Simulation summary

[DFT-LDA] Lu4PdGe8 (Pmm2), 2.5 GPa: mean density of states in a window of roughly ±0.4 eV centred on EF = 0.339 states/eV per atom
[SevenNet-l3i5 (machine-learned potential)] Sc2TaNbO8 (C2): V/N = 11.4 Å³/atom
[DFT (PBEsol)] Zr3Mo4CrN8 (P3m1), -1.6% uniaxial strain along [0001] (remark: doubtful): V/N = 10.3 Å³/atom
[DFT (PBEsol)] Hf3ZrO8 (P-42m) (remark: doubtful): static dielectric constant ε0 = 60.8
[PET-OMat-S (machine-learned potential)] TaMoCo3Ni3 (Pm) (remark: without LO-TO splitting): highest Γ-point phonon frequency = 278 cm^-1
[DFT-LDA] TaReS2Se2 (P-6m2): mean density of states in a window of roughly ±0.2 eV centred on EF = 0.743 states/eV per atom
[WC] In3Pb (Cmmm): mean density of states in a window of roughly ±0.2 eV centred on EF = 0.423 states/eV per atom, mean magnitude of the group velocity on the Fermi surface = 11.17 10⁵ m/s, Hill shear modulus = 3.93 GPa, Hill Young's modulus EH = 11.42 GPa, ν_VRH = 0.455, polycrystalline P-wave velocity = 2.371 km s⁻¹
[PET-OMat-S (machine-learned potential)] In3AlN4 (C2/m): V/N = 12.0 Å³/atom
[r2SCAN meta-GGA] shandite-type Ni3Sn2S2, +3% (11-20) biaxial strain: mean density of states in a window of roughly ±0.2 eV centred on EF = 0.483 states/eV per atom
[DFT (PBEsol)] TlCl (Cmcm) (remark: without LO-TO splitting): highest Γ-point phonon frequency = 111 cm^-1
[CHGNet 0.3.0 (machine-learned potential)] hexagonal close-packed iridium: V/N = 14.6 Å³/atom [measured: Ir (Fm-3m): volume = 14.15 Å³/atom (diffraction)]
[DFT (PBE)] NdFeAuSi3 (P-6m2): unit-cell parameter a = 5.363 Å, unit-cell edge length c = 3.976 Å, crystallographic density Dx = 8.071 g/cm^3, avg. NN distance rNN = 2.580 Å
[DFT-LDA] GeVCSn (R3m): mean density of states in a window of roughly ±0.2 eV centred on EF = 0.587 states/eV per atom, mean magnitude of the group velocity on the Fermi surface = 5.255 10⁵ m/s
[DFT (PBE)] W4Mo (R-3m): mean density of states in a window of roughly ±0.2 eV centred on EF = 0.489 states/eV per atom
[SCAN] Sn5C3Ge2 (P3m1) (remark: doubtful: it includes the strain energy of another functional's geometry): heat of formation = 0.70 eV/atom
[optB88-vdW] RuMoP (P-62m), lattice parameters set to ZrMoP values: total magnetic moment per atom = 0.10 μB/atom
[DFT (PBEsol)] ZrTe2I2, sheet: VBM depth below vacuum = 5.33 eV
[HSE06@PBE] BaCaHf2O6 (P4/mmm): theoretical Eg = 5.39 eV
[DFT (PBEsol)] Sn3GeO8 (R-3): unit-cell parameter a = 7.024 Å, unit-cell edge length c = 8.869 Å, crystallographic density Dx = 7.320 g/cm^3, avg. NN distance rNN = 1.975 Å
[r2SCAN meta-GGA] CuAu-I-type Ga2AsSb: V/N = 25.7 Å³/atom
[SCAN] LaTiO3 (R-3c): mean density of states in a window of roughly ±0.2 eV centred on EF = 0.448 states/eV per atom
[SCAN] SnCuPF (P4/mmm): mean density of states in a window of roughly ±0.2 eV centred on EF = 0.132 states/eV per atom
[DFT (PBE)] HfZrSe4, isolated sheet, +1.6% in-plane biaxial strain: E_strained − E_unstrained = 4.770 meV/atom, average in-plane stress σ2D (+ tensile, − compressive) = 1.196 N/m
[DFT (PBEsol)] MgHgSeTe (P3m1): heat of formation = -0.55 eV/atom